AlAsS2Se2 [#81], uniaxially strained by -2% along [110]
functional: HSE06@PBE
theoretical minimum direct band gap: 1.974 eV

HfSn3S8 [C2/m], +1% biaxial strain in the (100) plane
functional: r2SCAN+D3(BJ)
V/N: 23.2 Å^3/atom

InS2Tl-III [#194]
functional: GGA-PBEsol
V/N: 23.3 Å^3/atom
experiment: volume = 23.63 Å³/atom (diffraction)

CrNiHgZn intermetallic [#99], 8 GPa
functional: GGA-PBE
theoretical electronic band gap: 0.00 eV

GeSiN2O [Cc], +1.5% biaxial strain in the (100) plane, other dimensions held
functional: PET-OMAD-S (machine-learned potential)
total energy per atom referenced to zero strain: 5.034 meV atom⁻¹
mean in-plane stress (negative in compression): 3.959 GPa

Sr2HfZrO6 [C2/m]
functional: GGA-PBEsol
theoretical electronic band gap: 3.81 eV

WCu intermetallic [#129]
functional: GGA-PBE
electronic DOS in a window of about ±0.2 eV centered on the Fermi energy: 0.586 states/eV per atom
⟨vF⟩: 4.057 10⁵ m/s

Sr2RuNbO6 (strontium ruthenium niobium oxide) [#123]
functional: MACE-MPA-0 (machine-learned potential)
V/N: 13.2 Å^3/atom